According to RPBE, ordered CdSe₀.₅Te₀.₅ in P3m1, trigonal has a V/N of 34.6 A^3/atom.
At the r2SCAN level, LiCl in P63mc shows a V/N of 20.2 A^3/atom. Experiment gives LiCl (Fm-3m) a volume of 17.00 Å³/atom (diffraction).
At the r2SCAN level, Si₅C₃ in Pm, monoclinic (3 GPa) shows a V/N of 11.4 A^3/atom.
At the GFN1-xTB (tight binding) level, NbW₃S₅Se₃ in P3m1, trigonal (remark: doubtful: it relaxed to a cell whose proportions differ from the given one's by over 8%) shows a V/N of 17.5 A^3/atom.
At the PBE level, ReCd₂C₂ in Imm2, orthorhombic shows a V/N of 19.4 A^3/atom.
According to PET-OMAD-S (machine-learned potential), InScY₂N₄ in Cm, monoclinic (uniaxial strain ε = -1.5% along [100]) has a V/N of 13.0 A^3/atom.
At the MACE-MPA-0 (machine-learned potential) level, BiSnSrKO₆ in F4̄3m, cubic shows a V/N of 14.7 A^3/atom.
According to PBE, AlBN2 in Cm has a V/N of 8.8 A^3/atom.
According to PBE+U, NbNiBa₄O₈ in Cmmm, orthorhombic has a V/N of 16.0 A^3/atom.
According to PBEsol, BaSrHf2O6 in P4/mmm (+2% biaxial strain in the (100) plane) has a V/N of 14.5 A^3/atom.
At the PBE+D3(BJ) level, AuScCl4 in C2/m shows a V/N of 26.0 A^3/atom.
According to MACE-MPA-0 (machine-learned potential), MoTaN in P4/nmm, tetragonal (ε_biax = -1.5% in the (110) plane) has a V/N of 12.0 A^3/atom. When unstrained MoTaN (P4/nmm) is measured, the volume is 12.34 Å³/atom (diffraction).
According to PBE, WHfLi₂O₆ in R3, rhombohedral has a V/N of 11.0 A^3/atom.
At the PBE+U level, NaTi2Cr6O13 in R-3 shows a V/N of 11.4 A^3/atom.
At the PBEsol level, rock salt LaSe shows a V/N of 27.3 A^3/atom. As measured, LaSe (Fm-3m) has a volume of 27.65 Å³/atom (diffraction).
At the r2SCAN level, ordered CoGe₀.₂₅Si₀.₇₅ in R3, rhombohedral (12 GPa) shows a V/N of 10.4 A^3/atom.
At the AM05 level, fcc Hf shows a V/N of 21.6 A^3/atom. When Hf (P63/mmc) is measured, the volume is 22.35 Å³/atom (diffraction).
According to PET-OMat-S (machine-learned potential), PtCoGe in F-43m has a V/N of 15.2 A^3/atom.
At the PBEsol level, ordered PdGe₀.₂₅Si₀.₇₅ in R3, rhombohedral shows a V/N of 14.4 A^3/atom.
According to PW91, L1₁-ordered CuPt has a V/N of 14.0 A^3/atom.
At the PBE+D3 level, ZnCdMgO₃ in P3m1, trigonal (uniaxial strain ε = +1.5% along [0001]) shows a V/N of 13.6 A^3/atom.
According to WC, GeSc₂Se₂Te₂ in I4̄m2, tetragonal (ε_biax = -3.6% in the (001) plane) has a V/N of 23.6 A^3/atom.
According to PET-OMAD-S (machine-learned potential), ScH2Cl in P6/mmm has a V/N of 13.1 A^3/atom.
At the LDA level, ordered Mo₀.₅W₀.₅S₂ in P6̄m2, hexagonal (ε_biax = +1% in the (0001) plane) shows a V/N of 17.3 A^3/atom.
At the PBEsol level, ordered PdGe₀.₄Si₀.₆ in C2/m, monoclinic (4 GPa) shows a V/N of 15.0 A^3/atom.
According to PBE, Al₂In₃As₂Sb₃ in Imm2, orthorhombic has a V/N of 30.9 A^3/atom.
At the MACE-MPA-0 (machine-learned potential) level, TiO₂ in Fd3̄m, cubic (ε_biax = +1.2% in the (001) plane) shows a V/N of 25.0 A^3/atom. Experimentally, unstrained TiO2 (P42/mnm) has a volume of 10.39 Å³/atom (300 K, diffraction).
At the PBEsol level, KNbO3 in Amm2 (started as Amm2) shows a V/N of 12.8 A^3/atom. Experiment gives it a volume of 12.94 Å³/atom (diffraction).
According to MS2, BC₂N in P222₁, orthorhombic has a V/N of 5.8 A^3/atom.
At the MACE-MPA-0+D3(BJ) (machine-learned potential) level, ordered Cd₀.₆₂₅Zn₀.₃₇₅Se in Cm, monoclinic shows a V/N of 26.4 A^3/atom.
According to PET-OMat-S+D3(BJ) (machine-learned potential), TiHf₂SiO₈ in I4̄m2, tetragonal has a V/N of 11.5 A^3/atom.
At the r2SCAN level, fluorite-type NiSi₂ (1.5 GPa) shows a V/N of 13.0 A^3/atom. When NiSi2 (Fm-3m) at ambient pressure is measured, the volume is 13.17 Å³/atom (diffraction).